Within r2SCAN+D3(BJ), Zn<sub>6</sub>Te<sub>5</sub>S in Cm, No. 8 (under biaxial strain of +1% in the (001) plane) is found to have a lattice constant a of 7.358 Å, a lattice constant b of 12.74 Å, a lattice constant c of 7.368 Å, a density of 5.417 g/cm³, a mean distance to the nearest neighbour of 2.532 Å and a shortest distance from Te to its first shell of neighbours of 2.616 Å.
Al<sub>2</sub>NP in P3m1, No. 156 (at a pressure of 4.5 GPa) was studied in r2SCAN meta-GGA, where its volume equals 14 Å³/atom.
NaCl-type magnesium selenide was studied in DFT-LDA, where its volume equals 20 Å³/atom.
Within evGW0@r2SCAN, rhombohedral aluminum carbide (uniaxial strain ∥ [11-20]: +3%) is found to have a calculated smallest direct gap of 2.822 eV.
Within HSE06 hybrid DFT, Mg<sub>2</sub>Y<sub>3</sub>Al in P-3m1, No. 164 is found to have a volume of 26 Å³/atom.
Within SevenNet-l3i5 (machine-learned potential), MgCuZn3O5 in Imm2 is found to have a formation energy of -1.4 eV/atom.
Within r2SCAN+D3(BJ)-ATM, Ca<sub>5</sub>Se<sub>4</sub>Te in I4/m, No. 87 (under biaxial strain of -1% in the (001) plane) is found to have a static dielectric constant of 11.
Within PET-OMat-S+D3(BJ) (machine-learned potential), MgZn<sub>2</sub>SSe<sub>2</sub> in Cmc2<sub>1</sub>, No. 36 is found to have an elastic Debye temperature of 277.1 K.
Within r2SCAN+rVV10, ZrWN in P31m, No. 157 is found to have a formation energy of -0.9 eV/atom.
Within LAK, MgCdTe<sub>2</sub> in P-4m2, No. 115 is found to have a volume of 36 Å³/atom.
InAlN2 in P3m1 (+0.5% uniaxial strain along [0001]) was studied in HSE06@PBE, where its calculated band gap equals 2.0 eV. When Al0.5In0.5N (alloy, wurtzite, P63mc) is measured, the optical gap is 2.56 eV (film, sputtered on sapphire, degenerate n-type 10^20-10^21 cm-3, Burstein-Moss shifted).
Within r2SCAN-L, CaYPtGa in Amm2 is found to have a volume of 24 Å³/atom.
Au<sub>3</sub>Ag<sub>2</sub>In in P-6m2, No. 187 was studied in BEEF-vdW, where its volume equals 20 Å³/atom.
pyrite-type zinc diselenide was studied in SCAN+rVV10, where its volume equals 21 Å³/atom.
TiSn<sub>3</sub>SSe<sub>7</sub> in P3m1, No. 156 was studied in HSE06+D3(BJ), where its formation energy equals -0.7 eV/atom.
modderite (cobalt arsenide) was studied in HSE06 hybrid DFT, where its volume equals 13 Å³/atom. In the lab, CoAs (Pnma) shows a volume of 13.52 Å³/atom (diffraction).
Within r2SCAN meta-GGA, Ag<sub>2</sub>Sb in Fm-3m, No. 225 is found to have a formation energy of 0.1 eV/atom.
Within r2SCAN meta-GGA, Hf<sub>3</sub>PbO<sub>8</sub> in P-43m, No. 215 is found to have a static dielectric constant of 33.
Within DFT-LDA, hafnium disulfide (HfS<sub>2</sub>) in Pbca, No. 61 is found to have a calculated band gap of 1.1 eV. In the lab, HfS2 (P-3m1) shows a band gap of 2.02 eV (300 K, transmittance and thermoreflectance).
Within DFT (PBEsol), Hf<sub>3</sub>NbCN<sub>3</sub> in Amm2, No. 38 is found to have a formation energy of -1.5 eV/atom.
Ti<sub>2</sub>S in P-3m1, No. 164 was studied in r2SCAN-L, where its volume equals 16 Å³/atom. In experiments on Ti2S (Pnnm), the volume is 14.72 Å³/atom (diffraction).
Within EV93, SnZnS2 in R3m is found to have a mean electron effective mass of 0.57 m_e.
Rb2Ag2ThS4 in C2/m (on the lattice of K2Ag2ThS4) was studied in HSEsol, where its calculated band gap equals 2.3 eV.
Cs2KNa3H4F2 in C2 was studied in r2SCAN meta-GGA, where its calculated band gap equals 3.4 eV.
MnFeZn<sub>4</sub> in P4/mmm, No. 123 (uniaxial strain ∥ [100]: -0.8%) was studied in DFT (PBEsol), where its net magnetic moment equals 0.8 μB/atom.
Within DFT (PBEsol), CdTiN<sub>2</sub> in R-3m, No. 166 is found to have an elastic constant C13 of 123.7 GPa, an elastic constant C33 of 333.6 GPa, an elastic constant C44 of 24.29 GPa and a Poisson's ratio (Hill average) of 0.354.
Within DFT (PBEsol), Rb2ClBr in P4/mmm is found to have a lowest optical phonon at the zone centre (negative if imaginary) of 35.19 cm⁻¹, a mean electronic relative permittivity of 2.487, a long-wavelength refractive index (mean over directions) of 1.577 and a birefringence (extraordinary less ordinary index) of -0.002.
silicon disulfide (SiS<sub>2</sub>) in Pna2<sub>1</sub>, No. 33 (under biaxial strain of -0.75% in the (001) plane) was studied in HISS, where its calculated smallest direct gap equals 4.921 eV, its energy relative to the unstrained cell equals 0.579 meV/atom and its mean in-plane stress, positive in tension equals -0.577 GPa.
Within DFT-LDA, Ca<sub>2</sub>HgPb in Fm-3m, No. 225 (lattice parameters set to Ca<sub>2</sub>HgGe values) is found to have a lowest optical phonon at the zone centre (negative if imaginary) of 72.22 cm⁻¹.
Within r2SCAN+rVV10, SnBr2 in C2/m (-0.75% uniaxial strain along [100]) is found to have a volume of 31 Å³/atom.
LiTaTe2 in P63/mmc was studied in LDA (VWN), where its calculated band gap equals 0.6 eV.
Within r2SCAN meta-GGA, BaWF<sub>6</sub> in Fm-3m, No. 225 (uniaxial strain ∥ [001]: -1%) (remark: doubtful: the average over energy may be far from the value at the Fermi level itself, and can even change the other way) is found to have a density of states within about 0.2 eV of the Fermi level of 1.960 states/eV per atom.